DFT results

According to PBEsol, TiMo3 (R-3m) has a product of resistivity and electron mean free path, averaged over directions of 6.606 10⁻¹⁶ Ω m², a bulk resistivity × MFP, basal plane of 7.753 10⁻¹⁶ Ω m², a ρ_0λ along c of 5.098 10⁻¹⁶ Ω m², a Voigt-Reuss-Hill Poisson ratio ν_VRH of 0.341, a polycrystalline longitudinal sound velocity of 6.175 km s⁻¹ and an isotropic aggregate V_S of 3.034 km s⁻¹.
At the PBE level, FeIr2Ni (P4/mmm) (remark: not the ground state) shows a product of resistivity and electron mean free path, averaged over directions of 5.316 10⁻¹⁶ Ω m², a bulk resistivity × MFP, basal plane of 5.246 10⁻¹⁶ Ω m² and a ρ_0λ along c of 5.462 10⁻¹⁶ Ω m².
According to PBEsol, Li2Ag (P6/mmm) has a product of resistivity and electron mean free path, averaged over directions of 10.13 10⁻¹⁶ Ω m², a bulk resistivity × MFP, basal plane of 10.73 10⁻¹⁶ Ω m², a ρ_0λ along c of 9.110 10⁻¹⁶ Ω m², a Voigt-Reuss-Hill Poisson ratio ν_VRH of 0.323, a polycrystalline longitudinal sound velocity of 3.647 km s⁻¹ and an isotropic aggregate V_S of 1.864 km s⁻¹.
At the PBE level, Fe2PtNi (P3m1) (lattice fixed to that of Ru2PtNi) shows a product of resistivity and electron mean free path, averaged over directions of 8.124 10⁻¹⁶ Ω m², a bulk resistivity × MFP, basal plane of 6.446 10⁻¹⁶ Ω m² and a ρ_0λ along c of 16.96 10⁻¹⁶ Ω m².
At the PBEsol level, NiFe (P-6m2) shows a product of resistivity and electron mean free path, averaged over directions of 7.075 10⁻¹⁶ Ω m², a bulk resistivity × MFP, basal plane of 6.501 10⁻¹⁶ Ω m² and a ρ_0λ along c of 8.592 10⁻¹⁶ Ω m².
According to PBEsol, HfMoN (P3m1) has a product of resistivity and electron mean free path, averaged over directions of 14.22 10⁻¹⁶ Ω m², a bulk resistivity × MFP, basal plane of 14.13 10⁻¹⁶ Ω m², a ρ_0λ along c of 14.38 10⁻¹⁶ Ω m², a Voigt-Reuss-Hill Poisson ratio ν_VRH of 0.275, a polycrystalline longitudinal sound velocity of 5.893 km s⁻¹ and an isotropic aggregate V_S of 3.283 km s⁻¹.
According to PBE, RuRhNi (P3m1) has a product of resistivity and electron mean free path, averaged over directions of 4.761 10⁻¹⁶ Ω m², a bulk resistivity × MFP, basal plane of 4.377 10⁻¹⁶ Ω m² and a ρ_0λ along c of 5.773 10⁻¹⁶ Ω m².
At the PBEsol level, Ru shows a product of resistivity and electron mean free path, averaged over directions of 4.575 10⁻¹⁶ Ω m², a bulk resistivity × MFP, basal plane of 5.146 10⁻¹⁶ Ω m², a ρ_0λ along c of 3.743 10⁻¹⁶ Ω m², a Voigt-Reuss-Hill Poisson ratio ν_VRH of 0.240, a polycrystalline longitudinal sound velocity of 7.152 km s⁻¹ and an isotropic aggregate V_S of 4.184 km s⁻¹. In the lab, it shows a Poisson's ratio of 0.25 (hcp), a longitudinal speed of sound of 6.78 km/s (single crystal, 295 K) and a transverse speed of sound of 3740 m/s (hcp). In the lab, Ru (P63/mmc) shows a product of resistivity and mean free path of 5.06 10⁻¹⁶ Ω m² (film, by Fuchs' model, Fuchs-Sondheimer fit of resistivity against thickness).
According to PBE, NbNi3 (I4/mmm) (lattice fixed to that of VNi3) has a product of resistivity and electron mean free path, averaged over directions of 12.64 10⁻¹⁶ Ω m², a bulk resistivity × MFP, basal plane of 10.96 10⁻¹⁶ Ω m² and a ρ_0λ along c of 18.18 10⁻¹⁶ Ω m².
At the PBE level, CoIrAgCu (P3m1) (lattice fixed to that of RuIrAgCu) shows a product of resistivity and electron mean free path, averaged over directions of 8.408 10⁻¹⁶ Ω m², a bulk resistivity × MFP, basal plane of 7.016 10⁻¹⁶ Ω m² and a ρ_0λ along c of 13.94 10⁻¹⁶ Ω m².
According to PBE, CoNiGe (P3m1) (lattice fixed to that of PdNiGe) has a product of resistivity and electron mean free path, averaged over directions of 11.21 10⁻¹⁶ Ω m², a bulk resistivity × MFP, basal plane of 9.996 10⁻¹⁶ Ω m² and a ρ_0λ along c of 14.82 10⁻¹⁶ Ω m².
At the PBE level, MoSi2-type Ti2Zn (I4/mmm) shows a product of resistivity and electron mean free path, averaged over directions of 10.11 10⁻¹⁶ Ω m², a bulk resistivity × MFP, basal plane of 9.730 10⁻¹⁶ Ω m², a ρ_0λ along c of 10.97 10⁻¹⁶ Ω m², a Voigt-Reuss-Hill Poisson ratio ν_VRH of 0.313, a polycrystalline longitudinal sound velocity of 5.675 km s⁻¹ and an isotropic aggregate V_S of 2.963 km s⁻¹.